PBE+D3(BJ) predicts that B2Ga2N3P in Pmm2 (under 2 GPa) has a volume of 10.7 A^3/atom.
PET-OMAD-S (machine-learned potential) gives Cd4S3Se in Cm (under 4 GPa) a volume of 24.1 A^3/atom.
GGA-PBE predicts that CN2Nb3 in C2/m ([001] axis strained uniaxially by +2.4%) has a volume of 11.1 A^3/atom.
r²SCAN gives TlInP2 in P4/mmm an electronic DOS in a window of about ±0.2 eV centered on the Fermi energy of 0.353 states/eV per atom and a ⟨vF⟩ of 8.469 10⁵ m/s.
GGA-PBE predicts that a nanosheet of GaS (gallium(II) sulfide) (remark: doubtful) has a hole effective mass (harmonic mean over directions) of 3.500 m0.
GFN1-xTB (tight binding) gives GaN in R-3m an E − EZB of 95.91 meV/atom.
r²SCAN gives fluorite-type magnesium fluoride a lowest q = 0 optical phonon frequency ν_opt (minus sign if imaginary) of 256.7 cm^-1 and an average high-frequency dielectric constant of 2.061. As measured, MgF2 (rutile, P42/mnm) has an electronic permittivity of 1.91.
MACE-MPA-0+D3(BJ) (machine-learned potential) gives AsIn3P2 in P6_3mc a bulk elastic modulus of 65 GPa.
PBE0@PBE predicts that K2SnO3 (potassium stannate) in Pnma (+4.5% equibiaxial strain in (100)) has a calculated direct gap Eg,dir of 4.548 eV.
HSE predicts that Bi2O6PbTi in R3 has a calculated band gap of 2.90 eV.
GGA-PBEsol gives rock-salt TiN in Fm-3m a volume of 9.4 A^3/atom. Measurements on it find a volume of 9.51 Å³/atom (diffraction).
GGA-PBEsol gives GaO3Sc in R3 (at the lattice parameters of GaAlO3) (remark: doubtful) a hole effective mass (harmonic mean over directions) of 2.362 m0.